Calculated properties

r²SCAN+rVV10 gives Zr2Te4O11Cl2 (space group P-1) a C24 of 8.6 GPa, a C25 of 7.6 GPa, a C26 of -0.8 GPa, a C34 of 10.4 GPa, a C35 of 1.4 GPa and a C36 of -1.8 GPa.
DFT-r2SCAN predicts that Ti2CuZn (space group P4/mmm) has a magnitude of the Cu quadrupole coupling constant of 0.701 MHz, a maximum copper nuclear quadrupole resonance (NQR) frequency of 0.350 MHz, a V_zz(Zn) of -1.59 ×10²¹ V/m², a (V_xx − V_yy)/V_zz at the Zn site of 0.00, a magnitude of the Zn quadrupole coupling constant of 4.68 MHz and a maximum zinc nuclear quadrupole resonance (NQR) frequency of 1.40 MHz.
DFT-r2SCAN gives Zn2SeS (space group P-4m2) an in-plane (ab) electron effective mass of 0.17 m0 and an electron effective mass along the c axis of 0.17 m0.
r²SCAN+rVV10 shifted to the HSE06 gap gives Cs2RbTl3Cl6 (space group C2/m) a n(0) of 1.80, a clamped-ion dielectric permittivity ε(∞) of 3.23, a refractive index n (λ = 589 nm) of 1.84, an optical anisotropy Δn in the long-wavelength limit of 0.013, an optical anisotropy Δn (589 nm) of 0.014 and a V_d of 27.
DFT-r2SCAN predicts that Y3Cu2Ga7 (space group R-3m) has a 4d-projected electron count per Y site in the occupied bands of 2.2, an occupied Y 4d band center relative to the Fermi level of -2.21 eV, a 3d-projected electron count per Cu site in the occupied bands of 9.7, an occupied Cu 3d band center relative to the Fermi level of -3.67 eV, a 4s-projected electron count per Ga site in the occupied bands of 1.0 and an occupied Ga 4s band center relative to the Fermi level of -6.90 eV.
r²SCAN+rVV10 gives Y8Ge3Te3Se (space group R-3m) a volume per atom of 28.1 Å^3/atom.
DFT-r2SCAN predicts that SrBiOsO6 (space group P-31c) has a magnetization of 0.085 T and an electron spin polarisation at ε_F of 100 %.
DFT-HSE06 predicts that RbBiS2 (space group R-3m) has a calculated E_g of 2.06 eV. Measurements on it find a band gap of 1.36 eV (300 K, thermal gap).